Computed values

At the r2SCAN+U level, VSiO4 (space group #109) (remark: the magnetic order is undecided) shows a largest atomic moment of 0.81 μB, a magnetisation of 0.22 T and a lead of parallel spins over the best other order of 0.0 meV per magnetic atom. According to r²SCAN, GdTa2Ge (space group #63) has a largest atomic moment of 7.27 μB, a magnetisation of 1.09 T, a size of the spin polarisation at Fermi level of 0.0 % and a lead of parallel spins over the best other order of 1 meV per magnetic atom. At the r²SCAN level, K2BaCrAs2 (space group C2/m) shows a largest atomic moment of 3.52 μB, a magnetisation of 0.24 T, a size of the spin polarisation at Fermi level of 100 % and a lead of parallel spins over the best other order of 18.9 meV per magnetic atom. According to HSE06, Rh2O3(II)-type Fe2O3 has a largest atomic moment of 3.94 μB, a magnetisation of 0.00 T and a lead of parallel spins over the best other order of -206 meV per magnetic atom. When Fe2O3 (α, R-3c) is measured, the ordered moment is 4.9 μB (for Fe). When Fe2O3 (γ) is measured, the saturation magnetisation is 0.478 T (298 K). According to GGA-PBE, BaGd2CoO5 (space group Immm) has a largest atomic moment of 6.79 μB, a magnetisation of 0.00 T, a size of the spin polarisation at Fermi level of 0.0 % and a lead of parallel spins over the best other order of -11 meV per magnetic atom. At the GGA-PBE level, LiGd2AuO6 (space group P21/c) shows a largest atomic moment of 6.80 μB, a magnetisation of 0.00 T and a lead of parallel spins over the best other order of -2 meV per magnetic atom. According to r²SCAN, RaFe2S4 (space group I422) has a largest atomic moment of 3.31 μB, a magnetisation of 0.00 T and a lead of parallel spins over the best other order of -608.4 meV per magnetic atom. At the GGA-PBE level, Mn5Rh7Te2 (space group #166) shows a largest atomic moment of 3.84 μB, a magnetisation of 0.00 T, a size of the spin polarisation at Fermi level of 0.0 % and a lead of parallel spins over the best other order of -61 meV per magnetic atom. At the r²SCAN level, ordered ZrCo2Sn0.5Ge0.5 (space group #166) shows a largest atomic moment of 1.24 μB, a magnetisation of 0.40 T, a size of the spin polarisation at Fermi level of 100 % and a lead of parallel spins over the best other order of 129 meV per magnetic atom. According to r2SCAN+U, GdAlWO6 (space group #33) has a largest atomic moment of 6.88 μB, a magnetisation of 0.00 T and a lead of parallel spins over the best other order of -1 meV per magnetic atom. According to r2SCAN+U+rVV10, Sr2MnMoO6 (space group #14) has a largest atomic moment of 4.13 μB, a magnetisation of 0.00 T and a lead of parallel spins over the best other order of -15 meV per magnetic atom. When Sr2MnMoO6 (P21/c) is measured, the ordered moment is 4.17 μB (for Mn, 1.8 K, neutron powder diffraction). According to r²SCAN, Li4NiN2 (space group #71) has a largest atomic moment of 1.13 μB, a magnetisation of 0.00 T and a lead of parallel spins over the best other order of -55.9 meV per magnetic atom. According to GGA-PBE, Sr2CrRuO6 (space group Fm-3m) has a largest atomic moment of 1.84 μB, a magnetisation of 0.00 T and a size of the spin polarisation at Fermi level of 100 %. At the r²SCAN level, V3Ga (space group #225) shows a largest atomic moment of 1.84 μB, a magnetisation of 0.00 T and a lead of parallel spins over the best other order of -233 meV per magnetic atom. According to r2SCAN+U, brownmillerite Sr2Co2O5 (space group #62) has a largest atomic moment of 2.83 μB, a magnetisation of 0.00 T and a lead of parallel spins over the best other order of -170 meV per magnetic atom. Experiment gives SrCoO2.5 (Ima2) an ordered moment of 3.12 μB (for Co, give or take 0.13, the larger of two, on the octahedral site, at 10 K, by neutron diffraction, on a powder). According to r2SCAN+U, Li3FeO4 (space group Cmmm) has a largest atomic moment of 2.53 μB, a magnetisation of 0.00 T, a size of the spin polarisation at Fermi level of 0.0 % and a lead of parallel spins over the best other order of -5 meV per magnetic atom. According to r2SCAN+rVV10, AgRuO3 (space group #167) has a largest atomic moment of 1.34 μB, a magnetisation of 0.00 T and a lead of parallel spins over the best other order of -135 meV per magnetic atom. At the r²SCAN level, CsReI2Cl2 (space group #15) shows a largest atomic moment of 2.35 μB, a magnetisation of 0.00 T and a lead of parallel spins over the best other order of -39 meV per magnetic atom. At the r2SCAN+U level, K2NiO3 (space group #63) shows a largest atomic moment of 1.86 μB, a magnetisation of 0.00 T and a lead of parallel spins over the best other order of -184 meV per magnetic atom. According to r2SCAN+rVV10, Cs2GdAlTe4 (space group #121) (remark: the magnetic order is undecided) has a largest atomic moment of 7.05 μB, a magnetisation of 0.26 T and a lead of parallel spins over the best other order of 0.0 meV per magnetic atom. At the r2SCAN+U level, CoFeF6 (space group P21/c) shows a largest atomic moment of 4.08 μB, a magnetisation of 0.00 T and a lead of parallel spins over the best other order of -135 meV per magnetic atom. At the r2SCAN+U level, AgNiF4 (space group #12) shows a largest atomic moment of 1.69 μB, a magnetisation of 0.15 T and a lead of parallel spins over the best other order of 15.8 meV per magnetic atom. At the r²SCAN level, CoB2 (space group #191) shows a largest atomic moment of 0.99 μB, a magnetisation of 0.00 T, a size of the spin polarisation at Fermi level of 0.0 % and a lead of parallel spins over the best other order of -26 meV per magnetic atom. According to r2SCAN+U, Na4BiNiO6 (space group C2) (remark: the magnetic order is undecided) has a largest atomic moment of 1.08 μB, a magnetisation of 0.08 T and a lead of parallel spins over the best other order of 0.0 meV per magnetic atom.